First-principles data

compound & symmetry & case & theory & calculated band gap [eV] & experiment \\
\hline
hexagonal Sb2Te & P-3m1 & +3% biaxial strain in the (0001) plane & r²SCAN+D3(BJ) & 0.00 & - \\
wulfenite (PbMoO4) & I41/a & at 3 GPa & B3LYP & 4.25 & - \\
Be2CdZn2S5 & #160 & +3% isotropic strain within the (11-20) plane & DFT (PBEsol) & 1.67 & - \\
TiGaSb & #129 & - & r²SCAN+SOC & 0.00 & - \\
NbVW2 & #216 & - & SOGGA & 0.00 & - \\
MgRh5 & P-62m & +2% biaxial strain in the (0001) plane, other dimensions held & r²SCAN+D3(BJ) & 0.00 & - \\
Ti4PtAg & #65 & - & WC & 0.00 & - \\
Ag2ZnSiS4 & Pc & +1.5% biaxial strain in the (010) plane & hybrid DFT (HSE06) & 2.83 & unstrained Ag2ZnSiS4 (Pc): optical gap = 3.28 eV \\
zinc-blende ZnSe & #216 & -1.5% [001] uniaxial strain & evGW0@PBEsol & 2.49 & unstrained ZnSe (F-43m): band gap = 2.58 eV (298 K) \\
delafossite copper gallium oxide & #166 & at 10 GPa & hybrid DFT (HSE06) & 2.70 & CuGaO2 (R-3m) at ambient pressure: band gap = 2.55 eV (powder, optical absorption) \\
B3PAsSb & #44 & at 3 GPa & B1WC & 1.33 & - \\
Cu2ZnHfS4 & I-42m & - & DFT (r2SCAN) & 1.47 & - \\
tetragonal strontium zirconate & - & - & GW (G0W0 from r²SCAN) & 5.49 & - \\
HfTiB4 & #47 & - & optB88-vdW & 0.00 & - \\
Mg2Cd2HgTe5 & #44 & +1.6% isotropic strain within the (100) plane & hybrid DFT (HSE06) & 1.65 & - \\
InAlSb2 & #115 & - & M06-SX & 1.32 & - \\
Li4SnSiS6 & #8 & - & r²SCAN+SOC & 2.78 & - \\
magnesium oxide & #87 & - & DFT (PBEsol) & 3.27 & MgO (rock-salt, Fm-3m): band gap = 7.8 eV (approximate) \\
Mg6AlSn & #38 & - & r²SCAN+SOC & 0.00 & - \\
NiZrF6 & #225 & -0.75% isotropic strain within the (001) plane & DFT (PBEsol) & 1.43 & - \\
KAgC2 & #123 & -1.5% isotropic strain within the (110) plane & hybrid DFT (HSE06) & 3.34 & - \\
Cd2ZnSe2Te & #119 & - & DFT (LDA) & 0.47 & - \\
Ti5VC3N3 & #156 & - & hybrid DFT (HSE06) & 0.00 & - \\
MgSnO3 & P21/m & - & hybrid DFT (HSE06) & 4.15 & MgSnO3 (phase not stated): optical gap = 3.38 eV (film, direct allowed, spray-deposited from 1:1 Mg:Sn solution, annealed at 500 C, Tauc plot) \\